Calculations on the (010) surface of TaNbCN (Cm) (6.0 Å film) with DFT (PBE) yield an E_surf of 2.74 J/m2. With DFT-LDA, we obtain for a N_P center (site 3 of 3) in Ga3BP3Sb (Pmm2, No. 25) (1 in every 12 substituted) an energy of substitution of 0.42 eV. Calculations on rhombohedral bismuth (R-3m, No. 166) with PBEsol+SOC yield a DOS near EF (about ±0.2 eV) of 0.124 states/eV per atom. With PBE+D3(BJ), we obtain for MoSeTe (P63mc) a lowest ω_opt(Γ) (< 0 if imaginary) of 31.32 cm-1. With SevenNet-l3i5 (machine-learned potential), we obtain for the (11-20) surface of GeSiCSn (R3m, No. 160) (3.8 Å thin film) an E_surf of 0.89 J/m2. Calculations on In2GaBAlSb5 (C2, No. 5) with r2SCAN meta-GGA yield a density of 5.434 g/cm^3, an average nearest-neighbor distance ⟨dNN⟩ of 2.536 Å, an a-axis length of 6.131 Å, a b of 30.81 Å, a c lattice constant of 6.122 Å and a cell angle beta (conventional cell) of 90.01 degrees. Calculations on the (010) surface of NaBiS2 (Fdd2) (5.8 Å film) with HSE06@PBE yield a computed Eg (direct) of 1.538 eV. Measurements on NaBiS2 (alloy, Fm-3m) find a band gap of 1.4 eV (nanostructure, optical absorption). Calculations on Cd2Zn2TeSe3 (Fmm2, No. 42) with Stillinger-Weber (force field) yield a G_Hill of 30.00 GPa, a modulus of elasticity (Hill average) of 77.19 GPa, a maximum zone-centre phonon frequency ω_max of the modelled cell of 306.4 cm-1, a ΔE_mix vs. P-4m2 CdZnTe2 and P-4m2 CdZnSe2 of 11.40 meV/atom, a VRH Poisson's ratio of 0.286 and a longitudinal wave velocity of the polycrystalline aggregate of 4.223 km s⁻¹. Calculations on the (1 1 0) surface of ordered PbS0.5Se0.5 (P4/mmm, No. 123) (6.0 Å thin film) with PET-OMAD-S (machine-learned potential) yield an E_surf of 0.17 J/m2. Calculations on ordered In0.5Ga0.5S (P-3m1, No. 164) with PBE+D3(BJ) yield a mean atomic volume of 23.8 Å³ per atom. Calculations on the (11-20) surface of ferroelectric lithium tantalate (R3c, No. 161) (10.3 Å thin film) with RPBE (remark: doubtful: it includes the strain energy of another functional's geometry) yield an E_surf of 1.00 J/m2. With DFT (PBE), we obtain for a neutral Na_i center in sodium tetrafluoroaurate (NaAuF4) (I4/mcm, No. 140) (cell size N_atoms = 24) a maximum change in position of a host atom of 0.331 Å.